First-principles data

At the r²SCAN+U level, rhombohedral ZnMn<sub>4</sub>O<sub>5</sub> (R3m, #160) shows a largest atomic moment of 3.99 μB, a magnetisation of 0.00 T and a lead of parallel spins over the best other order of -165 meV per magnetic atom. At the r²SCAN+rVV10 level, GdFeO3-type YTiO<sub>3</sub> shows a largest atomic moment of 0.64 μB, a magnetisation of 0.20 T and a lead of parallel spins over the best other order of 10 meV per magnetic atom. Measurements on it find an ordered moment of 0.77 μB (powder, for Ti, low temperature, neutron diffraction) and a saturation moment per atom of 0.168 μB (orthorhombic GdFeO3-type perovskite, single crystal, 5 K, SQUID magnetometry). According to r²SCAN, YCoC (P42/mmc) has a largest atomic moment of 1.34 μB, a magnetisation of 0.00 T, a size of the spin polarisation at Fermi level of 0.0 % and a lead of parallel spins over the best other order of -71 meV per magnetic atom. According to r²SCAN, tetragonal Mg<sub>2</sub>MnRuGe<sub>2</sub> (P4/nmm, #129) has a largest atomic moment of 3.66 μB, a magnetisation of 0.00 T, a size of the spin polarisation at Fermi level of 0.0 % and a lead of parallel spins over the best other order of -180 meV per magnetic atom.